TiSi2O6 (C2) / GGA-PBE (remark: doubtful: it includes the strain energy of another functional's geometry) / enthalpy of formation: -2.78 eV/atom
ordered RuGe₀.₅Si₀.₅ (No. 4) / MACE-MPA-0 (machine-learned potential) / enthalpy of formation: -0.47 eV/atom
CsLiTa2O6 (Fm-3m) / GGA-PBE / enthalpy of formation: -2.41 eV/atom
Li₂O₄PbSi (No. 152) / MACE-MPA-0 (machine-learned potential) / enthalpy of formation: -2.28 eV/atom
K2SeBr6 (Fm-3m) / GGA-PBEsol / enthalpy of formation: -1.06 eV/atom
Bi₂O₆TiZn (No. 99) / GGA-PBE / enthalpy of formation: -1.76 eV/atom
FeNi (No. 221) / AM05 / enthalpy of formation: 0.10 eV/atom
CdO₄Sn₂Zn (No. 44) / GGA-PBE / enthalpy of formation: -1.08 eV/atom
CaCuO₁₂V₄ (No. 2) / GGA-PBE / enthalpy of formation: -2.27 eV/atom
SnGeTe2 (Pm) / revPBE / enthalpy of formation: -0.17 eV/atom
NiTe (R-3m) / MACE-MPA-0 (machine-learned potential) (remark: doubtful: it includes the strain energy of another functional's geometry) / enthalpy of formation: -0.16 eV/atom; vs experimental value: NiTe (NiAs type, P63/mmc): formation enthalpy = -37.6 kJ/mol (298 K)
BiSb₃Se₂Te₄ (No. 6) / PBE+D3(BJ) / enthalpy of formation: -0.22 eV/atom
CaO₃Sb (No. 221) / DFT-LDA / enthalpy of formation: -2.07 eV/atom
AlN₆Sc₂Y₃ (No. 10) / GGA-PBEsol / enthalpy of formation: -1.73 eV/atom
ordered Ge₀.₇₅Si₀.₂₅ (No. 156) / GGA-PBE / enthalpy of formation: 0.04 eV/atom
LiMnNbO₄ (No. 74) / optB88-vdW (remark: not the ground state; doubtful: it includes the strain energy of another functional's geometry) / enthalpy of formation: -2.30 eV/atom
CaCo11O16 (P-4m2) / PBE+U / enthalpy of formation: -1.51 eV/atom
InGa2P3 (P3m1) / PET-OMat-S (machine-learned potential) / enthalpy of formation: -0.33 eV/atom
cubic perovskite PbSnO3 (Pm-3m) / AM05 / enthalpy of formation: -1.28 eV/atom
CGe₇ (No. 156) / GGA-PBEsol / enthalpy of formation: 0.35 eV/atom
LaY2ScO6 (R3) / r²SCAN (remark: doubtful: it includes the strain energy of another functional's geometry) / enthalpy of formation: -3.83 eV/atom
1T-platinum ditelluride / MACE-MPA-0 (machine-learned potential) (remark: doubtful: it includes the strain energy of another functional's geometry) / enthalpy of formation: -0.41 eV/atom; vs experimental value: formation enthalpy = -81 kJ/mol (powder, 298.15 K, calorimetry)
ordered Sn₀.₅Si₀.₅O₂ (No. 65) / r²SCAN (remark: doubtful: it includes the strain energy of another functional's geometry) / enthalpy of formation: -2.21 eV/atom
GaS (gallium(II) sulfide) (No. 160) / PBE+D3(BJ) / enthalpy of formation: -0.73 eV/atom; vs experimental value: GaS (P63/mmc): formation enthalpy = -46.4 kcal/mol (298 K, combustion calorimetry)